DFT results

tetragonal CsAgS [P4/nmm] was studied in DFT-PBEsol, where its bulk elastic modulus equals 24 GPa. Within SevenNet-l3i5 (machine-learned potential), MgZr4Ag [P4/mmm] is found to have a bulk elastic modulus of 76 GPa. trigonal LuMn2Sb2 [P-3m1] was studied in MACE-MPA-0 (machine-learned potential), where its bulk elastic modulus equals 52 GPa. Within PET-OMat-S (machine-learned potential), Ca4Pd4MgZn [C2/m] is found to have a bulk elastic modulus of 55 GPa. orthorhombic AlSnCu [Ima2] was studied in DFT-PBEsol, where its bulk elastic modulus equals 91 GPa. tetragonal IrNi4Zn5 [P4/mmm] was studied in MACE-MPA-0 (machine-learned potential), where its bulk elastic modulus equals 150 GPa. Within DFT-PBEsol, BaCdSnO4 [Pmc21] is found to have a bulk elastic modulus of 82 GPa. Within PET-OMAD-S (machine-learned potential), CaAg2SeTe [P3m1] is found to have a bulk elastic modulus of 51 GPa. Within DFT-PBEsol, tetragonal HfNbMo2 [P4/mmm] is found to have a bulk elastic modulus of 196 GPa. monoclinic CaP4 [P21/c] was studied in PET-MAD-S 1.6 (machine-learned potential), where its bulk elastic modulus equals 50 GPa. V5Ga [Cmmm] was studied in hybrid DFT (HSE06), where its bulk elastic modulus equals 190 GPa. tetragonal Sr2CuN2 [I4/mmm] was studied in DFT-PBEsol, where its bulk elastic modulus equals 77 GPa. Li3VTe4 [P-43m] was studied in HISS, where its bulk elastic modulus equals 8 GPa. orthorhombic Al3BAs2P2 [Fmm2] was studied in DFT (LDA), where its bulk elastic modulus equals 95 GPa. Within DFT (r2SCAN), tetragonal SmIr2Sn2 [I4/mmm] is found to have a bulk elastic modulus of 110 GPa. Within DFT (r2SCAN), orthorhombic Ga2S3 [Imm2] is found to have a bulk elastic modulus of 37 GPa. In the lab, Ga2S3 (Cc) shows a bulk modulus of 49 GPa (powder, high-pressure X-ray diffraction data of Lai et al.). Within optB88-vdW, rhombohedral ordered SrGa0.5Al0.5 [R3m] is found to have a bulk elastic modulus of 26 GPa. trigonal RhPt2 [P-3m1] was studied in DFT (r2SCAN), where its bulk elastic modulus equals 276 GPa. Within optPBE-vdW, tetragonal NbFeNiSi2 [I-4m2] is found to have a bulk elastic modulus of 192 GPa. tetragonal Ti2ZrNi4Sb4 [I-42m] was studied in DFT-PBEsol, where its bulk elastic modulus equals 125 GPa. tetragonal AlTiPt6 [P4/mmm] was studied in SevenNet-0 (machine-learned potential), where its bulk elastic modulus equals 215 GPa. Within PET-OMAD-S (machine-learned potential), cubic MgTiIr2 [Fm-3m] is found to have a bulk elastic modulus of 203 GPa. Within DFT (r2SCAN), PbSi5 [Imm2] is found to have a bulk elastic modulus of 79 GPa. Within DFT-PBEsol, tetragonal ScPd4AlGa2 [P4/mmm] is found to have a bulk elastic modulus of 156 GPa. MgScHf [P4/nmm] was studied in DFT-PBEsol, where its bulk elastic modulus equals 62 GPa. hexagonal ordered Hf2In0.5Al0.5 [P-6m2] was studied in MACE-MPA-0 (machine-learned potential), where its bulk elastic modulus equals 116 GPa. Within PET-OMAD-S (machine-learned potential), monoclinic Lu2Sc4Bi3Te3 [C2/m] is found to have a bulk elastic modulus of 60 GPa. Within PET-OMAD-S (machine-learned potential), tetragonal SrZnAsF [P4/nmm] is found to have a bulk elastic modulus of 57 GPa. Cu2CdGeSTe3 [Cm] was studied in SevenNet-0 (machine-learned potential), where its bulk elastic modulus equals 45 GPa. Within MACE-MPA-0 (machine-learned potential), TaTi3C4 [Pm-3m] is found to have a bulk elastic modulus of 300 GPa. trigonal Ag2ZrP2 [P-3m1] was studied in hybrid DFT (HSE06), where its bulk elastic modulus equals 106 GPa. tetragonal AgIn4AlTe8 [P-42m] was studied in PET-OMAD-S (machine-learned potential), where its bulk elastic modulus equals 26 GPa.